Calculated properties

Mo₂W₂NbS₁₀ (Cm) / rVV10 / volume per atom: 18.7 Å³/atom
Ga₄Ag₂As₂Se₃S (C2) / PET-OMat-S (machine-learned potential) / volume per atom: 24.6 Å³/atom
iridium monosilicide (P2₁/c) / SevenNet-l3i5 (machine-learned potential) / volume per atom: 13.9 Å³/atom; vs observed: IrSi (Pnma): volume 13.99 Å³/atom (diffraction)
GeSbTe (Pnna) / rVV10 / volume per atom: 33.6 Å³/atom
Ca₆S₂OCl₆ (P-31m) / r2SCAN+D3(BJ) / volume per atom: 24.0 Å³/atom
Mo4W5Ir3Pt3Al9 (P1) / r2SCAN meta-GGA / volume per atom: 15.1 Å³/atom
AuLaAsH (P3m1) / DFT (PBEsol) / volume per atom: 18.1 Å³/atom
Pt₃Ti₃ScY₂ (Amm2) / DFT (PBEsol) / volume per atom: 19.3 Å³/atom